Crystal & Symmetry & Case & Method & Volume [Å³/atom] & measured \\
\hline
anti-rutile Ti2N & - & -2.4% biaxial strain parallel to (100) & PET-OMAD-S (machine-learned potential) & 11.8 & unstrained Ti2N (P42/mnm): volume = 12.37 Å³/atom (diffraction) \\
HfPd8 & I4/mmm & - & DFT-PBEsol & 15.0 & - \\